Crystal & Space group & Theory & Result & measured \\
\hline
TlRb$_2$As & P2$_1$/m & r2SCAN+rVV10 & bulk modulus B 17 GPa & - \\
tetragonal Nb$_3$Si & - & DFT-r2SCAN & interband imaginary permittivity ε″ at 0.5 eV 99; interband imaginary permittivity ε″ at 0.75 eV 67; interband imaginary permittivity ε″ at 1 eV 51; interband imaginary permittivity ε″ at 1.25 eV 39; interband imaginary permittivity ε″ at 1.5 eV 33; interband imaginary permittivity ε″ at 2 eV 26 & - \\
Pd$_5$CaB$_2$ & Immm & DFT-r2SCAN & mean Bader basin volume V$_{Bader}$ of Ca 12.6 Å^3; mean Bader basin volume V$_{Bader}$ of Pd 17.2 Å^3; mean Bader basin volume V$_{Bader}$ of B 8.2 Å^3 & - \\
Ag$_6$W$_3$O$_{20}$Te$_4$ & C2/c & DFT-r2SCAN & mean atomic volume 14 Å3/atom & volume 14.41 Å³/atom (293 K, diffraction) \\